## Hf$_3$SiO$_8$ (space group #5)
DFT (r2SCAN) results
V/N: 10.6 Å^3/atom

## Cs$_2$SiH$_6$ (space group #225)
DFT (r2SCAN) results
V/N: 17.2 Å^3/atom

## Ir$_3$Si (iridium silicide) (space group #140)
DFT (r2SCAN) results
V/N: 13.7 Å^3/atom

## β-NaFeO2-type magnesium silicon nitride, NSP calculation
DFT (r2SCAN) results
V/N: 10.6 Å^3/atom

## Co2Al3 (space group I4/mmm)
DFT (r2SCAN) results
V/N: 12.2 Å^3/atom

## intermetallic MnAl$_3$ (space group #139), NSP calculation
DFT (r2SCAN) results
V/N: 13.5 Å^3/atom

## intermetallic FeCo$_3$ (space group #221)
DFT (r2SCAN) results
V/N: 11.1 Å^3/atom

## R-13 (space group #36)
rev-vdW-DF2 results
V/N: 16.5 Å^3/atom

## Fe$_2$B$_7$ (iron boride) (space group #55)
DFT (r2SCAN) results
V/N: 7.2 Å^3/atom

## Cr$_6$O$_{11}$ (chromium oxide) (space group #2)
hybrid DFT (HSE06) results
V/N: 9.6 Å^3/atom

## trititanium pentoxide (space group #12)
DFT (r2SCAN) results
V/N: 10.8 Å^3/atom
measured: volume 10.93 Å³/atom (diffraction)

## hexagonal InGaO3 (space group P63/mmc)
hybrid DFT (HSE06) results
V/N: 11.5 Å^3/atom
measured: volume 11.42 Å³/atom (diffraction)

## Cu2B2Se3S (space group C2)
DFT (r2SCAN) results
V/N: 16.1 Å^3/atom

## beta-SrCN2 (space group R-3m)
DFT (r2SCAN) results
V/N: 17.2 Å^3/atom
measured: volume 17.12 Å³/atom (293 K, diffraction)

## MgMnTi2O6 (space group R-3)
r²SCAN+U results
V/N: 10.6 Å^3/atom

## Sr(OH)2·H2O (space group Pmc21)
r²SCAN+rVV10 results
V/N: 9.2 Å^3/atom

## LiCu$_2$TaSe$_4$ (lithium copper tantalum selenide) (space group #111)
r²SCAN+rVV10 results
V/N: 24.2 Å^3/atom

## Hf3CuSi3 (space group C2/m)
DFT (r2SCAN) results
V/N: 16.1 Å^3/atom

## TmTe5 (space group Cmcm)
r²SCAN+rVV10 results
V/N: 35.4 Å^3/atom

## MgFeO(BO$_3$) warwickite
r²SCAN+U results
V/N: 9.7 Å^3/atom

## Si2BP (space group P-4m2)
DFT (r2SCAN) results
V/N: 15.2 Å^3/atom

## CuB4O7 (space group Cmcm)
r²SCAN+U results
V/N: 7.5 Å^3/atom

## CsCl-type YCu
DFT (r2SCAN) results
V/N: 20.8 Å^3/atom

## intermetallic Zr$_6$ZnSn (space group #225)
DFT (r2SCAN) results
V/N: 21.4 Å^3/atom

## barium pyrovanadate (space group #2)
r²SCAN+U results
V/N: 16.4 Å^3/atom

## Ca$_2$OsH$_6$ (calcium osmium hydride) (space group #225)
DFT (r2SCAN) results
V/N: 10.4 Å^3/atom

## β-silicon triboride
DFT (r2SCAN) results
V/N: 10.2 Å^3/atom

## B1 cesium fluoride
r²SCAN+rVV10 results
V/N: 26.3 Å^3/atom
measured: volume 27.11 Å³/atom (diffraction)

## Ti$_{10}$GeSb$_6$ (space group #162)
DFT (r2SCAN) results
V/N: 18.3 Å^3/atom

## Zr3Ta2C5 (space group R-3m)
DFT (r2SCAN) results
V/N: 12.2 Å^3/atom

## intermetallic SrAg$_8$Ga$_4$ (space group #139)
DFT (r2SCAN) results
V/N: 18.2 Å^3/atom

## Ag$_2$BeSnTe$_4$ (silver beryllium tin telluride) (space group #82)
DFT (r2SCAN) results
V/N: 30.3 Å^3/atom